crystal & space group & case & experiment & method & remark & result \\
\hline
HgTe & F-43m & - & HgTe (zinc blende, F-43m): highest zone-centre phonon 116 cm⁻¹ (film, 1.5 K, resonant Raman scattering) & AM05 & without LO-TO splitting & highest Γ-point phonon frequency 105 cm-1 \\
tungsten disulfide & - & isolated sheet, on the lattice of WSe2 & - & PBE & - & conduction band minimum below the vacuum level 4.56 eV \\
Ni5CoSi2Ge & Amm2 & - & - & PET-OMat-S (machine-learned potential) & - & G$_{H}$ 76.54 GPa; E$_{Hill}$ 202.4 GPa \\
Pb4S3Se & Cmmm & +3% biaxial strain in the (001) plane & - & LDA & - & energy difference ΔE with respect to the unstrained lattice 15.01 meV/atom; direction-averaged in-plane stress σ$_{ip}$ (positive for tension) 3.120 GPa \\
Ga2Al2Sb3As & Cm & - & - & SevenNet-0 (machine-learned potential) & - & formation energy from the elements -0.22 eV/atom \\
Al$_{2}$SeS & - & isolated sheet & - & PBEsol & - & mean nearest-neighbour (NN) spacing 2.380 Å; thickness d from the bottommost to the topmost atom 4.830 Å; lattice parameter along the a axis 3.628 Å; Al-site bond length averaged over the 4 nearest neighbours 2.429 Å \\
Ti3In & Pm-3m & - & - & LDA & - & density of states within about 0.2 eV of the Fermi energy 1.007 states/eV per atom; avg. Fermi velocity v$_{F}$ 2.273 10⁵ m/s \\
rhombohedral Al$_{3}$Ga$_{2}$P$_{4}$As & R3m, no. 160 & - & - & PBE+D3(BJ) & doubtful: it includes the strain energy of another functional's geometry & formation energy from the elements -0.48 eV/atom \\